First-principles data

With r2SCAN+D4, we obtain for GaAl2Te3(0 1 1) surface (Cmc21) (remark: may be polar) an E_surf of 0.44 J m⁻².
Calculations on Nd2AgHg3 (Fmmm) with DFT (r2SCAN) yield a formation enthalpy of -0.50 eV/atom.
Calculations on Zr6In4C3H2 (R3m) with DFT (r2SCAN) yield a magnetic moment of 0.00 μ_B/atom.
Calculations on Sr2Si3O8 (P21/c) with DFT (r2SCAN) yield a crystal density of 3.25 g/cm³, an energy above the convex hull of competing phases of 74 meV/atom and a crystal binding energy relative to isolated atoms of 6.24 eV/atom.
With a fit to the RPA's screening (on r2SCAN's bands), we obtain for BeZn2Si3As6 (I-42d) a screening wavenumber of 1.22 Å⁻¹.
Calculations on ZnUO4 (Imma) with DD-r2SCANH with spin-orbit coupling yield an excess of the smallest direct bandgap over the fundamental bandgap at the DD-r2SCANH level of 0.03 eV.
Calculations on Mo2N3 (Cmcm) with DFT (PBEsol) yield a bulk modulus B_0 of 270 GPa.
With DFT (r2SCAN), we obtain for Cs4NaSnWO3F9 (P21/m) an energy above the convex hull of competing phases of 6 meV/atom.
Calculations on KNa2BiTe3 (P213) with r2SCAN+rVV10 yield a volume of 33.5 Å3/atom.
Calculations on Ti3BN (P21/m) with DFT (r2SCAN) yield a crystal density of 4.77 g/cm³, an energy above the convex hull of competing phases of 46 meV/atom, a crystal binding energy relative to isolated atoms of 6.18 eV/atom and an electronic DOS g(E_F) of 0.62 per eV per atom.
Calculations on TiTaCN (P4/mmm) with DFT (r2SCAN) yield a crystal density of 10.19 g/cm³, an energy above the convex hull of competing phases of 50 meV/atom, a crystal binding energy relative to isolated atoms of 7.53 eV/atom and an electronic DOS g(E_F) of 0.36 per eV per atom.
Calculations on SrY2Zr6N9 (P-31m) with DFT (r2SCAN) yield a bulk modulus B_0 of 217 GPa.
With hybrid DFT (HSE06), we obtain for YCu2ScTe2Se2 (P3m1) a calculated direct gap E_g^dir of 1.73 eV, a calculated SOC-corrected band gap of 1.20 eV, a crystal density of 5.57 g/cm³ and an energy above the convex hull of competing phases of 62 meV/atom.
Calculations on Y3AlO6(1 2 1) surface (Pnma) with DFT (r2SCAN) yield a valence band maximum below the vacuum level of 5.29 eV.
With DFT (r2SCAN), we obtain for MgPt2Te2 (R-3m) a volume of 21.7 Å3/atom.
With DFT (r2SCAN), we obtain for Sc2Os (I4/mmm) a fully quasi-harmonic mean linear thermal expansivity at T = 300 K computed with r2SCAN of 7.5 ×10⁻⁶ K⁻¹, a proportion of the positive part of the thermal expansion coefficient α at 300 K cancelled by phonons with Grüneisen parameter γ < 0, from the r2SCAN functional of 3 %, a lowest linear thermal expansion coefficient in any direction at 300 K (r2SCAN) of 4.4 ×10⁻⁶ K⁻¹ and a highest linear thermal expansivity over all directions at 300 K from r2SCAN of 12.9 ×10⁻⁶ K⁻¹.
With DFT (r2SCAN), we obtain for K3TeF (Pm-3m) a calculated electronic band gap of 3.12 eV.
Calculations on K4Bi3SbO12 (R3) with hybrid DFT (HSE06) yield a calculated SOC-corrected band gap of 3.00 eV, a crystal density of 5.47 g/cm³ and an energy above the convex hull of competing phases of 5 meV/atom.
With r2SCAN+rVV10, we obtain for Cs5Th4Ir12Si8B4 (Cmmm) (remark: the magnetic order is undecided) a magnetic moment of 0.02 μ_B/atom.
Calculations on KLi2AgP2O7 (C2221) with hybrid DFT (HSE06) yield a calculated direct gap E_g^dir of 5.08 eV.
With r2SCAN+rVV10, we obtain for Mg2GeTe4 (Fd-3m) a crystal density of 5.06 g/cm³, an energy above the convex hull of competing phases of 131 meV/atom, a crystal binding energy relative to isolated atoms of 3.02 eV/atom and an electronic DOS g(E_F) of 0.30 per eV per atom.
With DFT (PBEsol), we obtain for LaInPo (P4/nmm) a crystal density of 8.12 g/cm³, an energy above the convex hull of competing phases of 100 meV/atom and an electronic DOS g(E_F) of 0.54 per eV per atom.
With DFT (r2SCAN), we obtain for NbMo2O6 (P42/mnm) a crystal density of 6.10 g/cm³, an energy above the convex hull of competing phases of 56 meV/atom and a crystal binding energy relative to isolated atoms of 6.14 eV/atom.
Calculations on SnGe9 (I-4) with QSGW with the vertex yield a QP energy gap at the vertex-corrected QSGW level of 0.69 eV and a vertex-corrected QSGW direct band gap of 0.72 eV. Experiment gives Ge0.9Sn0.1 (alloy, Fd-3m) a smallest direct gap of 0.53 eV (film, 59 nm, 82 K, photovoltage spectroscopy).